DFT results

GeSn2N4 (space group No. 6) by PBEsol => volume per atom 15 Å³ per atom
tungsten molybdenum sulfide WMoS4 (space group No. 187), 1.5 GPa by PBE+D3(BJ) => volume per atom 17 Å³ per atom
BN (boron nitride) (space group No. 42), -3.6% equibiaxial strain in (010) by optB88-vdW => volume per atom 8 Å³ per atom [experiment: unstrained BN (F-43m): volume = 5.91 Å³/atom (diffraction)]
Ba2BiTaO6 (space group P4/mmm) by PBEsol => volume per atom 16 Å³ per atom
NaCl-type thallium bromide by PBE => volume per atom 39 Å³ per atom [experiment: TlBr (Pm-3m): volume = 31.52 Å³/atom (diffraction)]
C (space group Ia-3) by TPSS => volume per atom 6 Å³ per atom [experiment: C (Fd-3m): volume = 5.67 Å³/atom (313 K, diffraction)]
cadmium mercury zinc oxide CdHg3Zn2O6 (space group No. 156) by PBEsol => volume per atom 15 Å³ per atom
AgNbO3 (space group R3c) by PBEsol => volume per atom 12 Å³ per atom [experiment: AgNbO3 (Pbcm): volume = 12.15 Å³/atom (292 K, diffraction)]
SnSi4Ge5 (space group No. 44) by PET-OMAD-S (machine-learned potential) => volume per atom 22 Å³ per atom
In2CO (space group No. 187) by MACE-MPA-0 (machine-learned potential) => volume per atom 16 Å³ per atom
In2AlN3 (space group P-3m1), at 2 GPa by r2SCAN => volume per atom 11 Å³ per atom
beta-potassium carbonate (space group No. 15) by MACE-MPA-0 (machine-learned potential) => volume per atom 17 Å³ per atom [experiment: K2CO3 (P21/c): volume = 15.66 Å³/atom (diffraction)]
hafnium tin oxide HfSnO4 (space group No. 65) by r2SCAN => volume per atom 12 Å³ per atom
1T-tin diselenide (space group No. 164) by PBE+D3(BJ) => volume per atom 26 Å³ per atom [experiment: volume = 25.74 Å³/atom (diffraction)]
TiMoAl4 intermetallic (space group No. 38) by PBE => volume per atom 16 Å³ per atom
KZn2BO3Cl2 (space group No. 155), +0.8% equibiaxial strain in (0001) by PET-OMat-S (machine-learned potential) => volume per atom 22 Å³ per atom